First-principles data

- ordered Ta0.5Nb0.5N (space group Pmm2): DFT (LDA) Debye temperature (elastic) 688.2 K
- SiGe (space group R-3m), -2% biaxial strain in the (0001) plane: DFT (PBE) total energy per atom referenced to zero strain 10.57 meV per atom, average in-plane stress (tensile positive) -3.949 GPa
- CoWP (space group Pnma): DFT (r2SCAN) density of states within about 0.4 eV of the Fermi energy 0.552 states/eV per atom
- Fe (space group Fm-3m): DFT (LDA) (remark: doubtful) volume 9.7 Å³ per atom [measured: volume = 11.58 Å³/atom (diffraction)]
- HfTi3O8 (space group C2/m), -1.6% uniaxial strain along [001]: DFT (PBE) theoretical minimum vertical band gap 1.935 eV
- LaZn3Si2 (space group P6/mmm): revTPSS theoretical band-gap energy 0.00 eV
- ZnNaAgSnSe4 (space group C2), at a pressure of 2 GPa: DFT (PBE) ρ_calc 5.284 g cm⁻³, average nearest-neighbour interatomic distance 2.562 Å, average distance from the Zn site to its 8 nearest neighbors 3.031 Å
- ordered NaTa0.5Nb0.5O3 (space group P4/mmm): MACE-MPA-0+D3(BJ) (machine-learned potential) volume 12.6 Å³ per atom
- macedonite (PbTiO3): DFT (PBEsol) (remark: doubtful) theoretical minimum vertical band gap 2.184 eV
- Cd2Zn3S4Se (space group R3m), at 1.5 GPa: r2SCAN+rVV10 conduction-band effective mass 0.17 m₀
- hexagonal close-packed Mg: DFT (PBE) density of states within about 0.2 eV of the Fermi energy 0.400 states/eV per atom
- ordered In0.25Sc0.25Al0.5N (space group P3m1): DFT (LDA) theoretical minimum vertical band gap 1.602 eV
- B2NAs (space group P3m1): DFT (PBEsol) volume 9.6 Å³ per atom
- zinc-blende BN: HSE03 theoretical minimum vertical band gap 10.32 eV [measured: BN (hexagonal (layered), P63/mmc): smallest direct gap = 6.42 eV (film, 300 K, photocurrent excitation spectroscopy)]
- ω-Ti: spline MEAM (force field) K0 111 GPa [measured: bulk modulus = 107 GPa (equation of state from high pressure-temperature diffraction)]
- Mo4TiN5 (space group R-3m): SevenNet-l3i5 (machine-learned potential) (remark: without LO-TO splitting) ω_max(Γ) 570 cm⁻¹
- ZrWSi4 (space group P2): DFT (r2SCAN) (remark: doubtful: a label or description may not fit the structure that was computed) avg. 1NN shell distance (W site) 2.824 Å
- TiO2 (space group P3221), +1.6% biaxial strain in the (0001) plane: Buckingham (force field) (remark: without LO-TO splitting) ω_max(Γ) 912 cm⁻¹ [measured: unstrained TiO2 (rutile, P42/mnm): highest zone-centre phonon = 826 cm⁻¹ (Raman-active B2g mode)]
- Ga2NP (space group P3m1): DFT (PBE) volume 16.1 Å³ per atom
- Ca2OF2 (space group Cmmm), at 4.5 GPa: DFT (r2SCAN) volume 13.5 Å³ per atom
- Na4Au2CS (space group Amm2): PW91 volume 20.3 Å³ per atom
- ordered Cd0.5Zn0.5S (space group P3m1): DFT (PBEsol) theoretical minimum vertical band gap 1.316 eV
- Ba3Ti2SnO9 (space group Cmmm): DFT (PBE) (remark: doubtful) hole effective mass (harmonic mean over directions) 1.236 m₀
- B2 CoAl: DFT (LDA) density of states within about 0.2 eV of the Fermi energy 0.405 states/eV per atom, average electron speed at the Fermi level 3.380 10⁵ m/s, G_VRH 127.0 GPa, E_VRH 315.8 GPa, elastic stiffness constant C11 325.3 GPa, elastic stiffness constant C12 145.0 GPa [measured: Young's modulus = 294 GPa (B2)]
- TaGe (space group F-43m): DFT (LDA) volume 23.5 Å³ per atom
- ordered Ba0.5Sr0.5HfO3 (space group Fm-3m), biaxially strained by +0.8% in the (110) plane: DFT (PBE) theoretical minimum vertical band gap 3.733 eV
- NaTa3O8 (space group Pmmn), under uniaxial strain of +2.4% in the [010] direction: DFT (PBE) (remark: doubtful) hole effective mass (harmonic mean over directions) 2.648 m₀
- ordered ReS1.5Se0.5, freestanding sheet: DFT (r2SCAN) average nearest-neighbour interatomic distance 2.408 Å, vertical distance between the top and bottom atoms 3.606 Å, a-axis lattice constant 3.065 Å, lattice parameter b 11.52 Å, average distance from the Re site to its 6 nearest neighbors 2.441 Å
- BaSc2SnO6 (space group R32): DFT (PBE) ρ_calc 5.266 g cm⁻³, average nearest-neighbour interatomic distance 2.070 Å, a-axis lattice constant 5.745 Å, unit-cell edge length c 14.63 Å, average distance from the Sn site to its 3 nearest neighbors 2.010 Å
- 4H-SiC (space group P63mc), under uniaxial strain of +2% in the [0001] direction: DFT (PBE) a-axis lattice constant 3.089 Å, unit-cell edge length c 10.33 Å, ρ_calc 3.119 g cm⁻³, average nearest-neighbour interatomic distance 1.899 Å, d_min(C–first shell) 1.898 Å, longest C–X distance (X = first-shell neighbor) 1.934 Å [measured: unstrained SiC (4H, P63mc): a = 3.081, c = 10.085 Å, density = 3.16 g/cm³]
- NaLaTi2O6 (space group Amm2), +3.6% [010]/[001] shear strain: AM05 theoretical band-gap energy 2.13 eV
- Sr2BiNbO6 (space group P4/mmm): DFT (PBE) a-axis lattice constant 4.278 Å, unit-cell edge length c 8.511 Å, ρ_calc 6.109 g cm⁻³, average nearest-neighbour interatomic distance 2.246 Å